Simulation summary

Within PBE+D3(BJ), a two-dimensional crystal of 3R-MoS2 (4 layers) (remark: doubtful) is found to have an ionization energy of 5.06 eV. When MoS2 (2H monolayer, P63/mmc) is measured, the ionisation energy is 6.02 eV (monolayer, UPS). The (11-20) surface of PdNiBi2 in P-3m1 (6.4 Å film) was studied in PBE, where its surface energy equals 0.76 J/m². a (0 1 0)-oriented SrVN2 surface in P2_1/c, #14 (3.7 Å film) was studied in PBE, where its work function equals 1.56 eV. Within PBEsol, a (0 0 1)-oriented tetragonal CuZr2 surface (11.0 Å film) is found to have a work function of 4.05 eV. TaAsO5 in C2/c, #15 was studied in PBEsol, where its volume equals 13.8 Å³ per atom. Substitutional Ga on the Sn site (GaSn) in a sheet of SnPS3 (1 in 6) was studied in PBE, where its ionization energy equals 5.03 eV. Within r2SCAN, a neutral vacant Cu site (VCu) in NaCu2 in Fd-3m, #227 (48-atom cell) is found to have a density of states within about 0.4 eV of the Fermi level of 0.263 states/eV per atom. a (0 0 1)-oriented LaAsO3 surface in P2_1/m, #11 (18.2 Å film) was studied in PBEsol, where its calculated smallest direct gap equals 2.665 eV.